DFT results

Task: estimate the HISS+SOC result for PbLaS2F [P4/nmm].
Answer: volume per atom 24.1 Å³ per atom

Task: estimate the DFT (PBEsol) result for ZnIn2SnN4 [I-4].
Answer: volume per atom 14.4 Å³ per atom

Task: estimate the r²SCAN+rVV10 result for rhombohedral Li5HF4 [R-3m].
Answer: volume per atom 7.9 Å³ per atom

Experimentally, SrAg2Ge2 (I4/mmm) has a volume of 21.49 Å³/atom (diffraction).
Q: What does DFT (PBEsol) give for tetragonal strontium silver germanide (SrAg2Ge2) [I4/mmm]?
A: The volume per atom is 20.8 Å³ per atom.